1. Nb-Cu compound Nb2Cu in Fmmm, #69: SevenNet-0 (machine-learned potential) mean atomic volume 16.3 A^3/atom
2. Cd3Al3Sb2AsSe3 in Cm, #8: r2SCAN mean atomic volume 27.7 A^3/atom
3. tungsten molybdenum nitride W5MoN6 in P-6m2, #187: optB86b-vdW mean atomic volume 10.2 A^3/atom
4. Li-Y-Ag compound LiY2Ag in P4/mmm, #123: r2SCAN mean atomic volume 24.8 A^3/atom
5. LuGaB2O6 in R-3, #148: r2SCAN mean atomic volume 9.9 A^3/atom
6. CaRuNiGa2 in I-4m2: SevenNet-l3i5 (machine-learned potential) mean atomic volume 18.1 A^3/atom
7. VPt3 in Pm-3m: MEAM (force field) mean atomic volume 14.4 A^3/atom; vs experimental value: volume 14.49 Å³/atom (diffraction)
8. Ru-Pt compound RuPt in I41/amd, #141: PET-OMat-S (machine-learned potential) mean atomic volume 14.6 A^3/atom
9. Fr2CuAgTiTe4 in C222, #21: r2SCAN mean atomic volume 35.8 A^3/atom
10. cubic antiperovskite Mg3NSb: PET-OMat-S+D3(BJ) (machine-learned potential) mean atomic volume 16.1 A^3/atom
11. Zr-Pd-Pt compound Zr4PdPt in P4/mmm, #123: PET-OMat-S (machine-learned potential) mean atomic volume 20.1 A^3/atom
12. B3As2Sb in Imm2, #44, +3% [010] uniaxial strain: PBEsol mean atomic volume 15.3 A^3/atom
13. Cd3TeS2 in C2, #5: PBEsol mean atomic volume 24.2 A^3/atom
14. barium lanthanum ruthenium oxide Ba2LaRuO6 in P-1, #2, P = 4 GPa: r2SCAN+D3(BJ)-ATM (remark: not the ground state) mean atomic volume 15.2 A^3/atom; vs experimental value: Ba2LaRuO6 (P-1) at ambient pressure: volume 15.59 Å³/atom (diffraction)
15. Y3Ni2Ag in P4/mmm: PET-OMat-S (machine-learned potential) mean atomic volume 20.8 A^3/atom
16. Mg-Nb-Pt compound MgNbPt2 in P4/mmm, #123: r2SCAN mean atomic volume 15.8 A^3/atom
17. Pb2Cd2S3Te in Cm, #8, -0.8% [010] uniaxial strain: HSE06 mean atomic volume 26.2 A^3/atom
18. aluminum silicide Al2Si in P4/nmm, #129: HSE06 mean atomic volume 16.3 A^3/atom
19. KB2NbO6 in R-3, #148: N12 mean atomic volume 12.6 A^3/atom
20. barium strontium calcium oxide BaSr2CaO4 in Cmmm, #65, biaxial ε∥ = -2.4%, (001) plane: MS2 mean atomic volume 16.8 A^3/atom
21. GaAl7Sb8 in P3m1: PET-OMAD-S (machine-learned potential) mean atomic volume 29.0 A^3/atom
22. B3Sb2P in Cmc21, #36: r2SCAN mean atomic volume 15.6 A^3/atom
23. scandium aluminum oxide ScAlO3 in R3c, #161: r2SCAN mean atomic volume 9.8 A^3/atom; vs experimental value: ScAlO3 (Pnma): volume 9.30 Å³/atom (283 K, diffraction)
24. magnesium osmium oxide MgOsO4 in P2/c, #13: PBEsol mean atomic volume 10.8 A^3/atom
25. yttrium lithium antimonide Y2LiSb4 in P-4m2, #115: HSE06 mean atomic volume 25.3 A^3/atom
26. cadmium chloride CdCl2 in P-3m1, #164: r2SCAN+D4 mean atomic volume 24.9 A^3/atom; vs experimental value: CdCl2 (R-3m): volume 24.94 Å³/atom (diffraction)
27. Nb-Mo-Ag-Al compound NbMoAg2Al4 in P-4m2, #115: LDA mean atomic volume 15.5 A^3/atom
28. barium tin fluoride BaSnF6 in Fm-3m, #225, biaxial ε∥ = +0.8%, (001) plane: r2SCAN mean atomic volume 24.0 A^3/atom
29. Mg3SnO in Pm-3m: LDA mean atomic volume 15.8 A^3/atom
30. MgIn2ZnF6 in Fm-3m: AM05+U mean atomic volume 13.4 A^3/atom
31. ZnIn2S2Se2 in P1, #1, P = 4 GPa: r2SCAN+SOC mean atomic volume 23.6 A^3/atom
32. Cu10InSn in C2/m: r2SCAN mean atomic volume 13.1 A^3/atom